Experimentally, TaCo2Al (Fm-3m) has an ordered moment of 0.75 μB (for Co). We ran r2SCAN+SOC on cubic TaCo2Al (Fm-3m) and found that its D(E) averaged from about 0.2 eV below to about 0.2 eV above EF is 0.206 states/eV per atom, its largest single-site spin moment (m_max) is 1.163 Bohr magnetons and its max. abs. orbital moment on a single atom is 0.047 Bohr magnetons.

When tetragonal FePt2Cd (P4/mmm) is calculated with DFT (PBEsol), the C12 is 103.0 GPa, the C13 is 161.4 GPa, the C33 is 264.0 GPa, the C44 is 83.47 GPa, the largest single-site spin moment (m_max) is 3.028 Bohr magnetons and the isotropic Poisson ratio (VRH) is 0.332.

We ran DFT-LDA on tetragonal Fe3Co4Ge (P4/mmm) (pressure: 4 GPa) and found that its D(E) averaged from about 0.2 eV below to about 0.2 eV above EF is 0.954 states/eV per atom, its spin polarization around the Fermi energy is -60.17 % and its largest single-site spin moment (m_max) is 2.740 Bohr magnetons.

When FrOsF6 (R-3m) is calculated with DFT (PBEsol), the cell volume per atom is 20 A^3/atom.

When tetragonal HfTiZnGa (I-4m2) is calculated with DFT-LDA, the D(E) averaged from about 0.2 eV below to about 0.2 eV above EF is 0.762 states/eV per atom and the ⟨vF⟩ is 3.533 10⁵ m/s.

When hexagonal NaS (sodium disulfide) (P-6m2) is calculated with DFT (PBEsol), the computed E_gap is 0.6 eV.

We ran DFT (PBEsol) on monoclinic HfSi4C3Ge2 (Cm) and found that its ΔHf is 0.1 eV/atom.

When rhombohedral BaAuZn2 (R3m) (in the unit cell of BaCuZn2) is calculated with DFT (PBEsol), the e-ph resistivity at 300 K (I ∥ ab) is 22.43 μΩ cm, the ρc (phonon-limited, 300 K) is 93.33 μΩ cm, the λep is 0.713 and the electron mean free path at 300 K is 4.776 nm.

We ran DFT (PBEsol) on monoclinic WCu5 (C2/m) and found that its cell volume per atom is 12 A^3/atom.

When tetragonal P3O4Br (P4/mmm) is calculated with PBEsol+D3, the lowest optical phonon frequency at Γ (imaginary shown as negative) is -367.5 cm⁻¹.

We ran HSE06 hybrid DFT on cubic hafnium(IV) nitride (I-43d) (remark: without LO-TO splitting) and found that its highest optical phonon frequency at Γ is 708 cm⁻¹.

We ran r2SCAN meta-GGA on cubic Rb3GaH6 (Fm-3m) and found that its ΔHf is -0.2 eV/atom.